When monoclinic RhAuS₂ [P2/c, no. 13] is calculated with DFT (PBEsol), the volume is 18.0 Å³ per atom.
When MnZnF4 [Pnc2] is calculated with DFT (PBEsol) (remark: not the ground state), the volume is 12.1 Å³ per atom.
When triclinic C₆H₄ClNO₂ [P-1, no. 2] (at 1.5 GPa) is calculated with r2SCAN+D3(BJ), the volume is 9.9 Å³ per atom. In experiments on C6H4ClNO2 (P-1) at ambient pressure, the volume is 11.01 Å³/atom (90 K, diffraction).
When rhombohedral Sr₃Sb₂O₄Te₂ [R-3m, no. 166] is calculated with MACE-MPA-0+D3(BJ) (machine-learned potential), the volume is 21.0 Å³ per atom.
We ran HSE06+D3(BJ) on triclinic C₁₀H₈Br₂Cl₂N₂Pt [P-1, no. 2] (at 4 GPa) and found that its volume is 10.8 Å³ per atom. In the lab, C10H8Br2Cl2N2Pt (P-1) at ambient pressure shows a volume of 13.07 Å³/atom (150 K, diffraction).
We ran MACE-MPA-0 (machine-learned potential) on Mg3Rh4Ga [P4/mmm] and found that its volume is 14.9 Å³ per atom.
When rhombohedral LaRbSe₂ [R-3m, no. 166] is calculated with PET-OMAD-S (machine-learned potential), the volume is 33.2 Å³ per atom. Experimentally, it has a volume of 33.60 Å³/atom (153 K, diffraction).
We ran DFT (PBEsol) on orthorhombic Ta₃Hf₃Si₄ [Amm2, no. 38] (-1% uniaxial strain along [100]) and found that its volume is 16.4 Å³ per atom.